Calculated properties

* Cu (Fm-3m, cubic), (1 1 1) face, 10.3 Å slab: RPBE N(E) within ~0.2 eV of EF 0.312 states/eV per atom
* S10Sn4V (C2/m, monoclinic): r2SCAN (remark: doubtful: so small a gap may close between the k-points) calculated E_gap 0.08 eV
* cubic perovskite BaMoO3: LDA N(E) within ~0.4 eV of EF 0.407 states/eV per atom
* B2CoFe (Pmn21, orthorhombic): MACE-MPA-0 (machine-learned potential) (remark: without LO-TO splitting) highest Γ-point phonon frequency 709 1/cm
* wurtzite CdTe (P63mc): PBE cell parameter a 4.682 Å, length of lattice vector c 7.678 Å; vs experimental value: a = 4.57, c = 7.47 Å
* face-centered cubic Pd, Ga(Pd), on 1 of 27 sublattice sites: PBEsol (remark: doubtful: the average over energy may be far from the value at the Fermi level itself, and can even change the other way) N(E) within ~0.4 eV of EF 1.368 states/eV per atom
* Ge3Si3N8 (P-6): LDA calculated widest band gap in the vicinity of the Fermi level 3.209 eV, calculated HOMO-LUMO energy gap ΔEHL 3.209 eV
* CdSb2Sn (R3m, rhombohedral), In(Cd), on 1 of 7 sublattice sites: MACE-MPA-0 (machine-learned potential) substitution energy -0.07 eV
* Mo4S6TeSe, sheet: r2SCAN mean distance to the closest neighbouring atom 2.437 Å, out-of-plane distance between the outermost atoms 3.736 Å, cell parameter a 3.246 Å, b lattice parameter 11.19 Å, average nearest-neighbor distance around Se (CN = 3) 2.539 Å, average nearest-neighbor distance around Te (CN = 3) 2.718 Å
* H3Li2Rb (P-3m1, trigonal), Mg(Li), on 1 of 8 sublattice sites: SCAN (remark: doubtful) net spin magnetisation per cell 0.211 Bohr magnetons, maximum local spin moment 0.012 Bohr magnetons
* GePd3Pt3Si2 (P31m, trigonal), neutral Si(Pd), 27-atom supercell, referenced to the pure elements: r2SCAN (remark: doubtful: it includes the strain energy of another functional's geometry) ΔEf 1.76 eV
* ordered NiSi0.25Ge0.75 (Pm, monoclinic): r2SCAN N(E) within ~0.4 eV of EF 0.300 states/eV per atom
* In4Li5, (0001) slab, t_film ≈ 9 Å, surface ∥ parent {111}_cubic, outermost Li → Zn: LDA work function φ 4.57 eV
* zinc-blende AlAs (F-43m), (110) surface, 22.3 Å film: PBEsol ionization energy 5.34 eV; vs experimental value: AlAs (F-43m): ionisation energy 6 eV
* ordered Ge0.1Si0.9 (R3m, rhombohedral): HSE06@PBE calculated widest band gap in the vicinity of the Fermi level 1.116 eV, calculated HOMO-LUMO energy gap ΔEHL 1.116 eV
* CHf2N (P4/mmm, tetragonal): WC N(E) within ~0.4 eV of EF 0.220 states/eV per atom, modulus of rigidity (Hill average) 201.8 GPa, isotropic Young's modulus in the Voigt–Reuss–Hill (VRH) scheme 486.5 GPa, mixing enthalpy with respect to Fm-3m HfN and Fm-3m HfC -63.64 meV atom⁻¹, Poisson's ratio (Voigt–Reuss–Hill average) 0.205, longitudinal acoustic velocity (polycrystalline average) 6.377 km s⁻¹
* wurtzite CdSe (P63mc): PBEsol formation energy -0.56 eV/atom; vs experimental value: formation enthalpy -136 kJ/mol (α (hexagonal), 298 K)
* wurtzite GaP (P63mc): PBE cell parameter a 3.882 Å, length of lattice vector c 6.396 Å, density ρ 4.007 g cm⁻³, mean distance to the closest neighbouring atom 2.381 Å, separation of the closest pair of atoms 2.381 Å; vs experimental value: GaP (P63mc): a = 3.842, c = 6.335 Å (nanostructure, synchrotron X-ray diffraction); GaP (zinc blende, F-43m): density 4.138 g/cm³
* Hf3S5Te, neutral V(Hf) (6-fold site) in a sheet, 27-atom host supercell: PBE out-of-plane distance between the outermost atoms 3.525 Å, mean outward NN displacement Δr around the defect 0.318 Å
* GaIr2Pb (P-6m2, hexagonal): PBE cell parameter a 3.934 Å, length of lattice vector c 5.763 Å, density ρ 14.22 g cm⁻³, mean distance to the closest neighbouring atom 2.640 Å, separation of the closest pair of atoms 2.588 Å
* ordered TiSi1.5Ge0.5 (C2, monoclinic), (1 0 0) face, 8.5 Å slab: PET-OMat-S (machine-learned potential) γ_surf 1.62 J/m²
* ReSTe (F-43m), (001) surface, 10.0 Å film: PBEsol work function φ 4.67 eV
* Hf2TiN3 (I4/mmm), Zr substituting for Hf, 1 in 10: PBE cell parameter a 3.157 Å, length of lattice vector c 13.43 Å, average distance from the dopant site to its 6 nearest neighbors 2.265 Å, volume change per atom 0.296 %
* ordered Ta0.5Nb0.5Si2 (P2, monoclinic), W(Nb) (site 1 of 2), on 1 of 6 sublattice sites: PBE (remark: doubtful: it includes the strain energy of another functional's geometry) substitution energy 0.84 eV